Calculated properties

LaP2 (Fm-3m, no. 225) by r2SCAN → volume per atom 26.6 Å3/atom; vs expt.: LaP2 (Cc): volume = 22.77 Å³/atom (diffraction)
Si3C2Sn (P3m1), at 12 GPa by PBEsol → volume per atom 13.9 Å3/atom
L12 TiIr3, at p = 2 GPa by HSE06 → volume per atom 14.0 Å3/atom; vs expt.: TiIr3 (Pm-3m) at ambient pressure: volume = 14.21 Å³/atom (diffraction)
1T-HfTe2 (P-3m1), -0.8% uniaxial strain along [11-20] by rev-vdW-DF2 → volume per atom 29.6 Å3/atom